intermetallic TiZn2 (Fd-3m, No. 227) was studied in DFT-PBEsol, where its lowest optical phonon at the zone centre (negative if imaginary) equals 92.95 cm⁻¹. barium iron tin oxide (Ba2FeSnO6) (Cmmm, No. 65) was studied in PET-OMat-S (machine-learned potential) (remark: doubtful), where its bulk modulus equals 121 GPa. Within DFT-r2SCAN, cobalt platinum nickel silicide (CoPt2NiSi2) (R3m, No. 160) is found to have a lattice constant a of 4.084 Å, a lattice constant c of 17.75 Å, a density of 10.96 g/cm³, a mean distance to the nearest neighbour of 2.317 Å, a shortest distance from Si to its first shell of neighbours of 2.235 Å and a longest distance from Si to its first shell of neighbours of 2.847 Å. Within DFT-PBEsol, Ag2Li2SeTe (P4mm, No. 99) (remark: doubtful: the gap is so narrow that the bands may be inverted) is found to have a hole mass (harmonic mean over directions) of 0.137 m_e. FeH4O4Pt (P2/m, No. 10) was studied in DFT-HSE06, where its magnetic moment equals 0.2 μB/atom. intermetallic Al3Sn (Pm-3n, No. 223) (in the unit cell of Zr3Sn) was studied in MACE-MPA-0 (machine-learned potential) (remark: without LO-TO splitting), where its highest zone-center phonon equals 252 cm-1. Within DFT-PBE, FePtPdNi (Pmmm) (-2.4% biaxial strain in the (010) plane) is found to have a magnetic moment of 1.2 μB/atom. Within DFT (LDA), intermetallic TaNiAl2 (I-4m2, No. 119) (+1% axial strain in the [110] direction) (remark: doubtful) is found to have a uniaxial stress, positive in tension of 2.438 GPa. strontium scandium rhenium oxide (Sr2ScReO6) (Fm-3m, No. 225) was studied in DFT-r2SCAN, where its density of states within about 0.2 eV of the Fermi level equals 0.283 states/eV per atom. Within DFT-PBEsol, Ag2ClI (P3m1, No. 156) is found to have a computed smallest direct gap of 0.812 eV. Within DFT-PBE, Si is found to have a shear modulus (Hill average) of 61.93 GPa, a Young's modulus (Hill average) of 150.8 GPa, an elastic constant C11 of 151.7 GPa, an elastic constant C12 of 57.43 GPa and an elastic constant C44 of 74.36 GPa. As measured, it has a shear modulus of 66.5 GPa, a Young's modulus of 160 GPa (298 K), a C11 of 166 GPa (cubic, single crystal, 298 K), a C12 of 64.4 GPa (diamond, single crystal, 298 K) and a C44 of 79.6 GPa (single crystal, 298 K, adiabatic). Within SCAN, Al5As4InP2 (Pmm2, No. 25) is found to have an electron effective mass of 0.31 m_e.